## PdBaP₂ (Cmcm, orthorhombic)
optB88-vdW results
density of states within about 0.2 eV of the Fermi energy: 0.338 states/eV per atom

## Lu₂BaSe₄ (Fd3̄m, cubic)
LDA results
mean atomic volume: 30.8 A^3/atom
lab value: Lu2BaSe4 (Pnma): volume 27.54 Å³/atom (293 K, diffraction)

## MgGeP2 (I-42d)
r2SCAN results
a-axis length: 5.757 Å
unit-cell parameter c: 10.62 Å
mass per unit volume: 3.000 g cm⁻³
nearest-neighbor distance averaged over all atoms: 2.382 Å
lab value: MgGeP2 (sphalerite, F-43m): density 2.92 g/cm³ (298 K, X-ray)

## PtSr₂O₄ (Cmmm, orthorhombic)
MACE-MPA-0 (machine-learned potential) results
bulk modulus B0: 83 GPa

## moissanite-6H (SiC), (0001) biaxial strain, ε = +0.8%
PBEsol results
E_strained − E_unstrained: 2.381 meV atom⁻¹
mean in-plane stress σ∥ (positive = tensile): 4.614 GPa

## MoRhAl (I4mm)
PBEsol results
ΔHf: -0.49 eV/atom

## Sn2GeSi (I-42d)
r2SCAN results
ΔHf: 0.09 eV/atom

## Cu4Zn2SiGeSe5S3 (P1)
PBEsol results
mean atomic volume: 19.8 A^3/atom

## NbRh (P4/mmm), +1.6% biaxial strain in the (100) plane
HSE06 results
density of states within about 0.2 eV of the Fermi energy: 0.707 states/eV per atom
mean Fermi speed: 7.065 10⁵ m/s
E_strained − E_unstrained: 12.55 meV atom⁻¹
mean in-plane stress σ∥ (positive = tensile): 7.698 GPa

## Ag₂Ca₃Ba (P4mm, tetragonal)
HSE06 results
mean atomic volume: 34.9 A^3/atom

## M'-TaYO₄ (P2/c, monoclinic), (100) biaxial strain, ε = +1%
HSE06+BSE results
Eb (lowest direct exciton): 1.128 eV
refractive index n at 589 nm with electron-hole interaction: 2.182

## SnAu (Pnma, orthorhombic)
PBEsol results
minimum optical phonon frequency ω_min at the Γ point (imaginary modes negative): 42.76 cm-1

## zinc-blende AlP (F-43m), +3% shear strain between [110] and [001]
r2SCAN results
remark: without LO-TO splitting
top zone-centre optical mode: 444 cm-1
lab value: unstrained AlP (F-43m): zone-centre TO phonon 13.2 THz

## Al₂Co₃Ge₂ (Immm, orthorhombic), at the lattice parameters of Co₃Ga₂Ge₂
PBEsol results
minimum optical phonon frequency ω_min at the Γ point (imaginary modes negative): 106.1 cm-1

## rock-salt CaO (Fm-3m)
r2SCAN results
isotropic shear modulus μ (Hill approximation): 82.35 GPa
VRH-averaged elastic modulus E: 200.2 GPa
elastic modulus C11: 235.1 GPa
elastic modulus C12: 58.39 GPa
elastic modulus C44: 78.56 GPa
Voigt-Reuss-Hill Poisson ratio ν_VRH: 0.216
lab value: shear modulus 80.59 GPa (300 K), Young's modulus 200 GPa (ceramic), C11 223 GPa (NaCl type, single crystal, 298 K), C12 60 GPa (lime, single crystal, 298 K), C44 80.6 GPa (lime, single crystal, 298 K), Poisson's ratio 0.21 (polycrystal, 298 K)

## Sn₃AlLu₂O₆ (C2/m, monoclinic)
HISS results
mean atomic volume: 14.9 A^3/atom

## Ca3In2Al (P4/mmm)
PBEsol results
minimum optical phonon frequency ω_min at the Γ point (imaginary modes negative): 71.22 cm-1

## Pb₂AgLiI₆ (R3, rhombohedral), at 6 gigapascals
r2SCAN results
minimum optical phonon frequency ω_min at the Γ point (imaginary modes negative): 35.99 cm-1
average high-frequency dielectric constant: 6.465
directionally averaged long-wavelength refractive index: 2.543

## Rb₂CsAt₃ (P3̄m1, trigonal)
PBEsol results
bulk modulus B0: 10 GPa

## CuPt₄Ta₃ (Pmmm, orthorhombic), at the lattice parameters of Ta₃Ru₄Cu
r²SCAN+SOC results
density of states within about 0.2 eV of the Fermi energy: 0.669 states/eV per atom

## HgPdTl₂Br₆ (C2/m, monoclinic)
r2SCAN results
remark: doubtful: two programs disagree under PBEsol
direction-averaged hole mass mh (harmonic mean): 1.316 m_e

## AlGaIn₂Sb₂P₂ (P1, triclinic)
r²SCAN+SOC results
mean atomic volume: 27.0 A^3/atom

## ErMg₂ (I4₁/amd, tetragonal)
MS-PBEl results
net magnetization: 0.90 μB per atom

## AlIn₃P₃Sb (R3m, rhombohedral), shear strain of +2.25% between the [0001] and [112̄0] directions
revTPSS results
theoretical energy band gap: 0.00 eV

## Ga₅InN₆ (P3m1, trigonal)
PBEsol results
minimum optical phonon frequency ω_min at the Γ point (imaginary modes negative): 59.67 cm-1

## GaBrI₂ (Cm, monoclinic), at the lattice parameters of AlBrI₂
HSE06+D3 results
minimum optical phonon frequency ω_min at the Γ point (imaginary modes negative): 26.73 cm-1

## Ba₂F₂ClBr (P4mm, tetragonal)
MS2 results
theoretical Eg (direct): 5.602 eV

## SnRh₃ (I4/mmm, tetragonal)
r²SCAN+SOC results
theoretical energy band gap: 0.00 eV

## CuSn (R3̄m, rhombohedral)
PBEsol results
mean atomic volume: 18.2 A^3/atom
lab value: CuSn (P63/mmc): volume 19.33 Å³/atom (diffraction)

## cristobalite-type GeO₂ (P4₁2₁2, tetragonal), +2.25% uniaxial deformation along [100]
HISS results
theoretical Eg (direct): 6.800 eV
E_strained − E_unstrained: 1.123 meV atom⁻¹
uniaxial stress σ (positive in tension): 1.112 GPa
lab value: unstrained GeO2 (rutile, P42/mnm): band gap 4.68 eV

## AlBN₂ (P4̄m2, tetragonal), under biaxial strain of +1.5% in the (110) plane, other dimensions fixed
r2SCAN results
E_strained − E_unstrained: 6.787 meV atom⁻¹
mean in-plane stress σ∥ (positive = tensile): 9.263 GPa

## Ag₄SrP₂ (R3̄m, rhombohedral)
r2SCAN results
ΔHf: -0.34 eV/atom